DFT results

DFT-PBEsol gives MnFeCoNi (Pmm2) (+0.8% uniaxial strain along [100]) a lattice constant a of 2.495 Å, a lattice constant b of 3.440 Å, a lattice constant c of 4.943 Å, a density of 8.941 g/cm³, a mean distance to the nearest neighbour of 2.445 Å and a shortest distance from Fe to its first shell of neighbours of 2.434 Å.
DFT-r2SCAN predicts that Y2SiGeO7 (Cm) (-1% [010] uniaxial strain) has a lattice constant a of 6.958 Å, a lattice constant b of 8.979 Å, a lattice constant c of 4.864 Å, a density of 4.358 g/cm³, a mean distance to the nearest neighbour of 1.779 Å and a shortest distance from Y to its first shell of neighbours of 2.214 Å.
PBE+U gives ReV4Ta3O20 (Pm) a lattice constant a of 7.018 Å, a lattice constant b of 5.587 Å, a lattice constant c of 12.04 Å and a β of the conventional cell of 90.30 °.
DFT-PBE predicts that alpha-cristobalite silica (-0.5% [001] uniaxial strain) has a lattice constant a of 5.090 Å, a lattice constant c of 7.075 Å, a density of 2.177 g/cm³, a mean distance to the nearest neighbour of 1.625 Å, a shortest distance from Si to its first shell of neighbours of 1.625 Å and a longest distance from Si to its first shell of neighbours of 1.625 Å. Experimentally, unstrained SiO2 (P41212) has a = 4.978, c = 6.948 Å (single crystal, single-crystal X-ray diffraction). Experimentally, unstrained SiO2 (cristobalite, P41212) has a density of 2.26 g/cm³ (X-ray density, phase in fly ash sintered at 1200 C, X-ray diffraction).
DFT-PBE gives MoWO5 (I4mm) (at 9 GPa) a lattice constant a of 5.231 Å, a lattice constant c of 8.564 Å, a density of 5.099 g/cm³, a mean distance to the nearest neighbour of 1.845 Å and a mean distance from the Mo site to its 5 nearest neighbours of 1.872 Å.
DFT-PBE predicts that DyFe2CoGa2 (P6/mmm) has a lattice constant a of 8.854 Å and a lattice constant c of 4.074 Å.
DFT-PBE gives NiPtFeMn (Pmmm) a lattice constant a of 3.667 Å, a lattice constant b of 3.769 Å, a lattice constant c of 3.799 Å, a density of 11.53 g/cm³ and a mean distance to the nearest neighbour of 2.629 Å.
PBE+U gives MnGe2Cr2O6 (Pnnm) a lattice constant a of 5.257 Å, a lattice constant b of 5.811 Å and a lattice constant c of 9.250 Å.
DFT-PBE predicts that B2 LaAg has a lattice constant a of 3.831 Å, a density of 7.287 g/cm³, a mean distance to the nearest neighbour of 3.318 Å, a shortest distance from La to its first shell of neighbours of 3.318 Å and a longest distance from La to its first shell of neighbours of 3.318 Å. In the lab, it shows a = 3.79 Å (CsCl type).
DFT-PBE predicts that VYGe3 (Cmmm) has a lattice constant a of 4.020 Å, a lattice constant b of 24.01 Å and a lattice constant c of 4.113 Å.
DFT-PBEsol predicts that Ce2BeAs2Te (P-6m2) (P = 1.5 GPa) has a lattice constant a of 4.412 Å, a lattice constant c of 10.59 Å, a density of 5.269 g/cm³, a mean distance to the nearest neighbour of 2.511 Å, a shortest distance from Be to its first shell of neighbours of 2.050 Å and a longest distance from Be to its first shell of neighbours of 2.050 Å.
DFT-PBEsol gives TiSr2N2F2 (I4/mmm) (P = 10 GPa) a lattice constant a of 3.941 Å, a lattice constant c of 12.15 Å, a density of 5.087 g/cm³ and a mean distance to the nearest neighbour of 2.135 Å.